Calculated properties

Compound; Space group; Case; Functional; Remark; Result; measured
PbSe2Te2Zn3; No. 160; -; DFT (PBE); doubtful: the gap is so narrow that the bands may be crossed or inverted; theoretical smallest direct gap 0.089 eV; -
MnSe2; Fd-3m; -; r2SCAN meta-GGA; -; "density of states within about 0.4 eV of the Fermi level 0.239 states/eV per atom; spin polarisation near the Fermi level 71.83 %; largest spin moment on one atom 3.289 μB"; MnSe2 (pyrite, Pa-3): ordered moment 5 μB (for Mn)
Ga2S2Te; No. 109; (001) biaxial strain, ε = +1.2%; HSE06@PBE; -; theoretical band gap 2.92 eV; -
Nb2Al3C4; P63/mmc; -; SevenNet-l3i5 (machine-learned potential); -; "elastic constant C44 96.61 GPa; Poisson's ratio (Hill average) 0.312; longitudinal speed of sound in a polycrystal 8.115 km/s; transverse speed of sound in a polycrystal 4.244 km/s; elastic Debye temperature 628.0 K"; -
WTaCN; Pm; +1.5% biaxial strain in the (001) plane; SevenNet-0 (machine-learned potential); -; "energy relative to the unstrained cell 7.702 meV/atom; mean in-plane stress, positive in tension 7.236 GPa"; -
Li2MnV3O8; R3m; -; DFT (PBE); doubtful: the gap is so narrow that the bands may be inverted; hole mass (harmonic mean over directions) 2.480 m_e; -
MoNb2Se8W; No. 25; (010) biaxial strain, ε = -0.5%; rev-vdW-DF2; -; "density of states within about 0.4 eV of the Fermi level 0.560 states/eV per atom; energy relative to the unstrained cell 0.681 meV/atom; mean in-plane stress, positive in tension -1.022 GPa"; -
MoCrC2; P-3m1; -; MACE-MPA-0 (machine-learned potential); -; bulk modulus 401 GPa; -
cubic NSc; -; -; r2SCAN meta-GGA; -; volume 11.5 Å³ per atom; volume 10.94 Å³/atom (diffraction)
CrGa6LaLu; No. 216; -; DFT (PBE); -; volume 19.5 Å³ per atom; -
ordered Hf0.5Ti0.5O2; No. 7; -; DFT (PBEsol); -; "lattice constant a 4.927 Å; lattice constant b 4.943 Å; lattice constant c 5.294 Å; density 7.534 g/cm³; mean distance to the nearest neighbour 1.910 Å; β of the conventional cell 96.83 °"; Hf0.5Ti0.5O2 (Pbcn): density 7.21 g/cm³
F2Ge; No. 19; -; rev-vdW-DF2; -; hole mass (harmonic mean over directions) 2.422 m_e; -